Calculated properties

monoclinic Li3RbS2 [C2/m], under biaxial strain of +2.25% in the (100) plane by HSE06 -> unit-cell parameter a 15.91 Å, length of lattice vector b 4.239 Å, cell parameter along the c axis 8.444 Å, D_calc 2.216 g cm⁻³, average distance from each atom to its closest neighbor 2.524 Å, min. Li–1NN distance 2.301 Å
tetragonal GaCd2CuS4 [I-42m], -1.5% [001] uniaxial strain by HSE06 -> unit-cell parameter a 5.639 Å, cell parameter along the c axis 11.10 Å, D_calc 4.577 g cm⁻³, average distance from each atom to its closest neighbor 2.365 Å, min. S–1NN distance 2.298 Å, maximum first-shell bond length around sulfur 2.529 Å
orthorhombic PdCo3Fe4B4 [Amm2] by PBEsol -> unit-cell parameter a 7.092 Å, length of lattice vector b 4.252 Å, cell parameter along the c axis 7.116 Å, D_calc 8.510 g cm⁻³, average distance from each atom to its closest neighbor 2.073 Å, min. Fe–1NN distance 2.090 Å
monoclinic PtPd2C2 [C2], under biaxial strain of -3% in the (010) plane by r²SCAN -> unit-cell parameter a 9.619 Å, length of lattice vector b 5.908 Å, cell parameter along the c axis 5.031 Å, D_calc 11.64 g cm⁻³, average distance from each atom to its closest neighbor 2.028 Å, min. Pd–1NN distance 2.004 Å
tetragonal ZrHf3O8 [P-4m2], under biaxial strain of -3% in the (001) plane by r²SCAN -> unit-cell parameter a 3.464 Å, cell parameter along the c axis 10.54 Å, D_calc 9.912 g cm⁻³, average distance from each atom to its closest neighbor 2.026 Å, min. Zr–1NN distance 2.037 Å, maximum first-shell bond length around zirconium 2.037 Å
rhombohedral Ga2B5N6P [R3m] by r²SCAN -> unit-cell parameter a 2.851 Å, cell parameter along the c axis 49.36 Å, D_calc 4.423 g cm⁻³, average distance from each atom to its closest neighbor 1.634 Å, min. B–1NN distance 1.506 Å, maximum first-shell bond length around boron 1.727 Å
stannite-type ZnCu2GeS4, +2% [001] uniaxial strain by HSE06 -> unit-cell parameter a 5.252 Å, cell parameter along the c axis 10.92 Å, D_calc 4.335 g cm⁻³, average distance from each atom to its closest neighbor 2.272 Å, min. Cu–1NN distance 2.313 Å, maximum first-shell bond length around copper 2.313 Å [experimental value: unstrained ZnCu2GeS4 (I-42m): a = 5.34 Å; unstrained ZnCu2GeS4 (stannite, I-42m): density 4.354 g/cm³ (300 K, X-ray)]
orthorhombic Fe2ScCsF10 [Pmma] by PBE+U -> unit-cell parameter a 7.960 Å, length of lattice vector b 7.455 Å, cell parameter along the c axis 6.820 Å
trigonal Mo3NbS7Se [P3m1] by r2SCAN+D3(BJ) -> unit-cell parameter a 3.226 Å, cell parameter along the c axis 24.73 Å, D_calc 5.099 g cm⁻³, average distance from each atom to its closest neighbor 2.429 Å
trigonal MoW3S6Se2 [P3m1] by rVV10 -> unit-cell parameter a 3.247 Å, cell parameter along the c axis 25.30 Å, D_calc 7.173 g cm⁻³, average distance from each atom to its closest neighbor 2.462 Å
tetragonal Cu2BaO2 [I41/amd], under biaxial strain of -1.5% in the (110) plane by HSE06 -> unit-cell parameter a 5.776 Å, cell parameter along the c axis 9.912 Å, D_calc 5.958 g cm⁻³, average distance from each atom to its closest neighbor 1.985 Å, min. O–1NN distance 1.835 Å, maximum first-shell bond length around oxygen 1.835 Å [experimental value: unstrained Cu2BaO2 (I41/amd): a = 5.722, c = 10.064 Å (diffraction)]
trigonal GaIn5P3Sb3 [P3m1], +1.2% [0001] uniaxial strain by r²SCAN -> unit-cell parameter a 4.341 Å, cell parameter along the c axis 21.68 Å, D_calc 5.172 g cm⁻³, average distance from each atom to its closest neighbor 2.591 Å, min. Ga–1NN distance 2.378 Å, maximum first-shell bond length around gallium 2.666 Å
trigonal W2SnO8 [P-3m1] by r2SCAN+D3(BJ) -> unit-cell parameter a 5.826 Å, cell parameter along the c axis 5.828 Å, D_calc 5.956 g cm⁻³, average distance from each atom to its closest neighbor 1.795 Å
thiogallate-type Al2CdS4 by r²SCAN -> unit-cell parameter a 5.595 Å, cell parameter along the c axis 10.15 Å, D_calc 3.080 g cm⁻³, average distance from each atom to its closest neighbor 2.297 Å [experimental value: a = 5.564, c = 10.32 Å (thiogallate), density 3.06 g/cm³ (thiogallate)]
hexagonal GaRe2C [P63/mmc] by r²SCAN -> unit-cell parameter a 2.865 Å, cell parameter along the c axis 14.04 Å, D_calc 15.12 g cm⁻³, average distance from each atom to its closest neighbor 2.285 Å, min. Ga–1NN distance 2.708 Å, maximum first-shell bond length around gallium 2.865 Å
tetragonal Al4Cr3 [I4/mmm], under biaxial strain of -2.4% in the (001) plane by PBEsol -> unit-cell parameter a 2.919 Å, cell parameter along the c axis 21.31 Å, D_calc 4.827 g cm⁻³, average distance from each atom to its closest neighbor 2.493 Å, min. Cr–1NN distance 2.396 Å, maximum first-shell bond length around chromium 2.683 Å
tetragonal Al8Cu2Ni3Rh3 [P4/mmm] by r²SCAN -> unit-cell parameter a 4.154 Å, cell parameter along the c axis 11.71 Å, D_calc 6.806 g cm⁻³, average distance from each atom to its closest neighbor 2.529 Å
monoclinic W5V2 [C2/m] by r²SCAN -> unit-cell parameter a 9.858 Å, length of lattice vector b 3.118 Å, cell parameter along the c axis 6.968 Å, D_calc 15.99 g cm⁻³, average distance from each atom to its closest neighbor 2.688 Å, lattice angle β of the conventional cell 98.08 degrees
trigonal NiRbO6I [P312], pressure: 1.5 GPa by HSE06 -> unit-cell parameter a 4.921 Å, cell parameter along the c axis 6.348 Å, D_calc 4.578 g cm⁻³, average distance from each atom to its closest neighbor 1.967 Å, min. Rb–1NN distance 2.826 Å, maximum first-shell bond length around rubidium 2.826 Å
triclinic C14H4S12 [P-1] by r2SCAN+D3(BJ) -> unit-cell parameter a 6.160 Å, length of lattice vector b 6.380 Å, cell parameter along the c axis 12.19 Å, D_calc 2.035 g cm⁻³, average distance from each atom to its closest neighbor 1.437 Å
InAlSe2 [I-42d], at 1 GPa by HSE06 -> unit-cell parameter a 7.216 Å, cell parameter along the c axis 8.306 Å, D_calc 4.604 g cm⁻³, average distance from each atom to its closest neighbor 2.592 Å, min. Al–1NN distance 2.386 Å, maximum first-shell bond length around aluminum 2.386 Å
monoclinic ReV2S6 [Cm], +0.75% [010] uniaxial strain by r2SCAN+D3(BJ) -> unit-cell parameter a 5.418 Å, length of lattice vector b 9.473 Å, cell parameter along the c axis 6.203 Å, D_calc 5.242 g cm⁻³, average distance from each atom to its closest neighbor 2.336 Å, min. V–1NN distance 2.332 Å
rhombohedral NbRb3SeTe3 [R3m] by r²SCAN -> unit-cell parameter a 12.62 Å, cell parameter along the c axis 7.334 Å, D_calc 3.992 g cm⁻³, average distance from each atom to its closest neighbor 2.850 Å
trigonal In4Ag3Ni5 [P3m1] by r²SCAN -> unit-cell parameter a 4.394 Å, cell parameter along the c axis 11.09 Å, D_calc 9.642 g cm⁻³, average distance from each atom to its closest neighbor 2.642 Å, min. Ag–1NN distance 2.618 Å, maximum first-shell bond length around silver 3.269 Å